In2PAs [P3m1], Si substituting for P (site 3 of 4), 1 in 12 by r²SCAN -> cell length a 4.236 Å, c-axis lattice parameter 27.98 Å, mean dopant–neighbour distance over the 4 closest atoms 2.575 Å, per-atom volume change ΔV/V0 0.292 %
(0 0 1) Pt8W surface [I4/mmm], 5.8-Å-thick slab by r²SCAN -> nearest-neighbor distance averaged over all atoms 2.688 Å, extent of the slab's atomic coordinates along the surface normal 3.863 Å, minimum distance between any two atoms 2.645 Å
Al3InN4 [Amm2], neutral V_Al (site 2 of 2), 32-atom supercell by HSE06 -> calculated max. energy gap near EF 0.528 eV, calculated energy of the lowest unoccupied state relative to the highest occupied state 0.518 eV, total magnetization of the cell 3 μ_B, largest local spin magnetic moment μ_spin 0.557 μ_B
C15 NbCo2 [Fd-3m], V substituting for Co, 1 in 16 by r²SCAN -> cell length a 6.702 Å, mean dopant–neighbour distance over the 6 closest atoms 2.333 Å, per-atom volume change ΔV/V0 1.362 %
(11-20) KRhSe2 surface [R3m], 7.7-Å-thick slab by WC (remark: doubtful: it includes the strain energy of another functional's geometry) -> specific surface energy 0.8 J m⁻²
Mg2ZnHgSi4As8 [Pm] by SevenNet-0 (machine-learned potential) -> polycrystalline shear wave velocity 1.665 km/s, Debye temperature (elastic) 193.1 K
BaIn3Pt [P4/nmm], neutral V_Pt, 30-atom cell, chemical potentials of the pure elements by r²SCAN -> E_f 1.9 eV
(1 0 1) ScTe4 surface [P4/mcc], 9.7-Å-thick slab by HSE06 -> ionization potential (IP) 5.4 eV
SiGe3C4 [Cm] by GFN1-xTB (tight binding) (remark: doubtful: it includes the strain energy of another functional's geometry) -> ΔH_mix relative to SiC (P63mc) and GeC (P63mc) -57.83 meV per atom
(1 0 0) CrNiP2Sr surface [I-4m2], 11.4-Å-thick slab by r²SCAN -> total magnetic moment per atom 0.4 Bohr magnetons per atom
Cs2In2As2S, (110) film, about 12 Å thick (on the ordered crystal's own axes), with Rb for the outermost Cs by r²SCAN -> calculated E_gap 1.4 eV
Ti2NbVO8 [Imm2] by CHGNet 0.3.0 (machine-learned potential) -> volume 11 Å3/atom
(10-10) FeMnSi surface [P-62m], 10.9-Å-thick slab by HSEsol -> total magnetic moment per atom 1.8 Bohr magnetons per atom
(10-10) wurtzite MnSe surface, 14.3-Å-thick slab by PET-OMat-S+D3(BJ) (machine-learned potential) (remark: not the ground state) -> specific surface energy 0.6 J m⁻²
MoW3 [C2/m] by rev-vdW-DF2 -> D(E) averaged from about 0.4 eV below to about 0.4 eV above EF 0.529 states/eV per atom
Zn3SiGe2P6 [C2] by HSE06 -> average distance between Ge and its 4 nearest neighbours 2.355 Å, average distance between Si and its 4 nearest neighbours 2.277 Å
GeSi11Sn2 [Cm], neutral V_Si (site 11 of 11), 42-atom supercell by optPBE-vdW (remark: doubtful: the moment doesn't fit the electron count, so bands are partly filled on this k-mesh) -> total magnetization of the cell 1.094 μ_B, largest local spin magnetic moment μ_spin 0.089 μ_B
O2Sn [Fd-3m] by MACE-MPA-0 (machine-learned potential) -> compression modulus 71 GPa [measured: O2Sn (P42/mnm): bulk modulus = 212.3 GPa (single crystal, 298 K, ultrasonic pulse superposition)]
Hg3MgS4 [P-43m], Au_Mg, on 1 of 4 sublattice sites by PET-OMAD-S (machine-learned potential) -> substitution energy 3.4 eV
Bi3SbAs4Se4 [Cm] by rev-vdW-DF2 (remark: doubtful: the cell and its end members may not have kept one structure) -> ΔH_mix relative to BiAsSe (C2/m) and SbAsSe (C2/m) 1.190 meV per atom
GaAlNAs [Pmn21], (110) surface, 12.6 Å film by LDA -> calculated E_gap 0.2 eV
CCuNS [P63mc], Zn_C, on 1 of 8 sublattice sites by r²SCAN -> total magnetization of the cell 2 μ_B, largest local spin magnetic moment μ_spin 1.056 μ_B
Se3Zr [P21/m], Cu_Zr, on 1 of 8 sublattice sites by rVV10 -> D(E) averaged from about 0.4 eV below to about 0.4 eV above EF 0.296 states/eV per atom
AuLiP2 [C2/m] by PET-OMat-S (machine-learned potential) -> polycrystalline shear modulus in the Voigt-Reuss-Hill approximation 22.97 GPa, Hill Young's modulus EH 57.20 GPa, Voigt-Reuss-Hill Poisson ratio ν_VRH 0.245, speed of sound (longitudinal, polycrystalline) 3.484 km/s, polycrystalline shear wave velocity 2.025 km/s, Debye temperature (elastic) 247.7 K
Rb2TeO2F4, (110) film, about 10 Å thick ({10-10} on the underlying hexagonal axes) by PBEsol -> cell length a 4.918 Å, unit cell dimension b 6.027 Å, nearest-neighbor distance averaged over all atoms 2.115 Å, out-of-plane distance between the outermost atoms 8.442 Å
(0 1 0) Bi3O6Sc surface [P21/c], 12.3-Å-thick slab by HSE06 (remark: doubtful: the cell may not be fully relaxed) -> extent of the slab's atomic coordinates along the surface normal 11.01 Å, minimum distance between any two atoms 1.973 Å
(0 1 0) Ge10Mo4W surface [Fmmm], 8.2-Å-thick slab by PBEsol -> specific surface energy 1.7 J m⁻²
Ag2GeSTe2 [Cmc21], (100) surface, 6.5 Å film by LDA -> ionization potential (IP) 5.3 eV
AgAlSnTe4 [I-4], neutral Ag_Al, 35-atom cell, chemical potentials of the pure elements by PBEsol (remark: doubtful) -> E_f 1.7 eV
(0 1 0) Rb2Se4Sn2Sr surface [C2/m], 8.4-Å-thick slab by HSE06 -> calculated direct band gap 1.873 eV
BaRhIrSn2 [P4/nmm] by HSEsol -> D(E) averaged from about 0.4 eV below to about 0.4 eV above EF 0.511 states/eV per atom
Ag2AsBa8P [C2/m] by PBEsol -> D(E) averaged from about 0.4 eV below to about 0.4 eV above EF 1.086 states/eV per atom, ΔH_mix relative to Ba4AgP (P2/m) and Ba4AgAs (P2/m) 0.207 meV per atom